formula, symmetry, case, functional, result, experimental value
monoclinic Sn2Pt3Sb4, "Pm, No. 6", -, r2SCAN meta-GGA, shear modulus μ 48 GPa; modulus of elasticity 125 GPa, -
monoclinic Zn3Ag2, "C2/m, No. 12", -, r2SCAN meta-GGA, theoretical band-gap energy 0.00 eV, -
monoclinic barium rhodate, "C2/m, No. 12", -, r2SCAN meta-GGA, enthalpy of formation -1.86 eV/atom, -
orthorhombic Sn2BF7, "Pnma, No. 62", -, HSE06 hybrid DFT, theoretical Eg (direct) 5.41 eV, -
tetragonal InSc2Se, "P4/nmm, No. 129", -, r2SCAN meta-GGA, mean atomic volume 22.3 Å3/atom, -
orthorhombic SnRh2, "Pnma, No. 62", -, r2SCAN meta-GGA, crystal density 11.40 g/cc; formation energy ΔEcp relative to the most competing phases -12 meV/atom; cohesion energy 5.05 eV/atom; Fermi-level density of states 0.55 per eV per atom, -
In6WO12, R-3, carriers: electrons, HSE06 hybrid DFT, HSE06 electron effective mass along the lightest direction 0.28 mₑ; effective mass m* of electrons along the axis of largest mass from the HSE06 hybrid functional 0.30 mₑ; assured DOS mass md* for electrons from HSE06 0.28 mₑ; HSE06 Fermi surface complexity factor for electrons 1; assured n-type complexity factor calculated with the HSE06 hybrid functional 1; HSE06 minimum direct CB1–CB2 splitting near the CBM 0.85 eV, -
monoclinic strontium thiocyanate, "C2/c, No. 15", -, DD-RSH-CAM with spin-orbit coupling, offset of the lowest direct gap above the band gap calculated with DD-RSH-CAM 0.10 eV, -
BaTiO3, Amm2, wavelength: 589, HSE06 hybrid DFT, "HSE06 refractive index at 589 nm 2.20; birefringence Δn (λ = 589 nm, HSE06 bands) 0.076", -
Ca2TaN3, C2/c, -, r2SCAN meta-GGA, mean atomic volume 15.8 Å3/atom, -
monoclinic Al16Ni7HgO32, "Cm, No. 8", -, r2SCAN+U, net spin moment 0.04 μB per atom, -
ZrWSi, Pnma, (102) surface, DFT (PBEsol), specific surface energy 2.76 J m⁻², -
orthorhombic germanous oxide, "P212121, No. 19", -, r2SCAN meta-GGA, r2SCAN-calculated ε_inf 6.38, -
trigonal Fe2SrO6, "P-31m, No. 162", -, r2SCAN+U, site magnetic moment (max.) 2.64 μ_B; μ0M 0.00 T; ferromagnetic stabilization energy relative to the lowest competing magnetic order -89 meV per magnetic atom, -
chalcopyrite CuGaS2, I-42d, -, HSE06 hybrid DFT, theoretical Eg (direct) 2.20 eV, band gap 2.4 eV (chalcopyrite)
(010) CrB-type scandium monosilicide surface, -, -, r2SCAN meta-GGA, workfunction 2.57 eV, -